Ba2LuWO6 in No. 225; r²SCAN; average volume per atom: 15 Å³ per atom
ZnSe in No. 194; GGA-PBEsol; average volume per atom: 18 Å³ per atom; vs expt.: ZnSe (F-43m): volume 22.76 Å³/atom (diffraction)
PbGeSeO6 in P312, +0.75% uniaxial strain along [0001]; MACE-MPA-0 (machine-learned potential); average volume per atom: 13 Å³ per atom
Cr4AuGeC2 in P-6m2; LDA; average volume per atom: 11 Å³ per atom